DFT results

Task: estimate the r2SCAN+D3(BJ) result for ordered In₀.₅Ga₀.₅Te (space group P3m1) ((0001) plane strained biaxially by -2.4%).
Answer: unit-cell parameter a 4.088 Å, c lattice constant 17.70 Å, calculated density 5.702 g/cm^3, ⟨dNN⟩ 2.667 Å, smallest first-neighbour distance of tellurium 2.673 Å and longest Te–neighbour distance in the first coordination sphere 2.795 Å

Q: What does LDA give for Sn₂Ge₃SeTe₄ (space group Imm2)?
A: The volume per atom is 27.0 A^3/atom.

Task: estimate the r2SCAN result for Cd₅Hg₂S₆Se (space group Imm2) ([100] axis strained uniaxially by -2%).
Answer: calculated band gap Eg 0.60 eV

Task: estimate the HSE06 result for Ca₄TiSiO₈ (space group Cmmm).
Answer: volume per atom 11.4 A^3/atom

As measured, KTaO3 (Pm-3m) has a volume of 12.69 Å³/atom (298 K, diffraction).
Q: What does PBEsol give for cubic perovskite KTaO₃ (initialized in Pm-3m symmetry)?
A: The volume per atom is 12.7 A^3/atom.

Task: estimate the r2SCAN result for Ba₂MgF₆ (space group I4/mmm).
Answer: lowest ω_opt(Γ) (< 0 if imaginary) 81.21 cm⁻¹, ⟨ε∞⟩ 2.402, direction-averaged n(0) 1.550 and birefringence n∥ − n⊥ relative to the optic axis -0.010

Q: What does rVV10 give for SnGeSSe₃ (space group Pm)?
A: The volume per atom is 24.4 A^3/atom.

Task: estimate the r2SCAN+SOC result for NbCu₃ (space group P4/nmm).
Answer: formation energy per atom 0.04 eV atom⁻¹

Q: What does LDA give for ZrRh2Li (space group P4/mmm) (+1.2% shear strain between [110] and [001])?
A: The DOS near EF (about ±0.2 eV) is 0.439 states/eV per atom, the average electron speed at the Fermi level is 5.164 10⁵ m/s, the energy relative to the unstrained structure is 0.488 meV/atom and the stress in shear is 0.911 GPa.

Q: What does r2SCAN give for Au₄Cu₃ (space group I4/mmm)?
A: The formation energy per atom is -0.03 eV atom⁻¹.

Task: estimate the PBEsol result for Ta₃W₃N₄ (space group P4mm).
Answer: DOS near EF (about ±0.2 eV) 0.290 states/eV per atom, GH 190.7 GPa, VRH-averaged elastic modulus E 484.8 GPa, second-order elastic constant C11 619.1 GPa, second-order elastic constant C12 297.4 GPa and second-order elastic constant C13 195.8 GPa

Task: estimate the SevenNet-0 (machine-learned potential) result for SnPbGe₃Si₃ (space group Pm) ((001) plane strained biaxially by -0.8%).
Answer: energy relative to the unstrained structure 0.685 meV/atom and average of the two in-plane principal stresses (tension taken as positive) -0.535 GPa

Q: What does HSE06 give for CdMgSSe (space group P3m1)?
A: The calculated minimum direct band gap is 2.277 eV.

Task: estimate the r2SCAN result for AlNbO4 (space group P2/c) (-1% biaxial strain in the (100) plane) (remark: without LO-TO splitting).
Answer: highest phonon wavenumber at q = 0 (without LO–TO splitting) 851 cm⁻¹

Q: What does r2SCAN give for BeCdZn₂S₄ (space group R3m)?
A: The calculated minimum direct band gap is 2.257 eV.

Task: estimate the PBEsol0 result for BaSr₄N₂O₂ (space group C2/m).
Answer: calculated band gap Eg 2.09 eV